| crystal | symmetry | case | observed | theory | result |
|---|---|---|---|---|---|
| LiV2S4 | C2/m | - | - | r2SCAN meta-GGA | atomic volume 17.2 A^3/atom |
| YIr2B2 | Fddd | no spin | YIr2B2 (Fddd): volume 14.40 Å³/atom (diffraction) | r2SCAN meta-GGA | atomic volume 14.6 A^3/atom |
| GeOF2 | Cmc21, No. 36 | - | - | r²SCAN+rVV10 | bulk modulus B0 62 GPa |
| Na2CdZnSb2 | Pmc21 | - | - | DFT (PBE) | formation enthalpy -0.33 eV/atom |
| Lu2NbO5(OH) | P-1 | - | - | DD-r²SCANH with spin-orbit coupling | theoretical Eg 5.92 eV |
| W3MoS4I4 | R3m, No. 160 | - | - | r2SCAN meta-GGA | density 7.47 g cm⁻³; energy relative to competing phases 70 meV atom⁻¹; cohesive energy of the solid 4.43 eV/atom |
| magnesium hexafluorozirconate (MgZrF6) | Fm-3m, No. 225 | - | - | DFT (PBEsol) | atomic volume 15.9 A^3/atom |
| Cl2O | I41/amd | - | - | r²SCAN+D4 | density 2.22 g cm⁻³; energy relative to competing phases 294 meV atom⁻¹ |
| Rb2Pb2O3 | R32 | - | - | r²SCAN+rVV10 | theoretical Eg 1.78 eV |
| MgCr3S4 | C2/c, No. 15 | - | - | r2SCAN meta-GGA | atomic volume 16.9 A^3/atom |
| Ca2CdSb2 | Pnma, No. 62 | - | - | DFT (PBE) | theoretical Eg 0.45 eV |
| Cs3Ag4C16Cl7 | Pm | - | - | r²SCAN+rVV10 | formation enthalpy -0.61 eV/atom |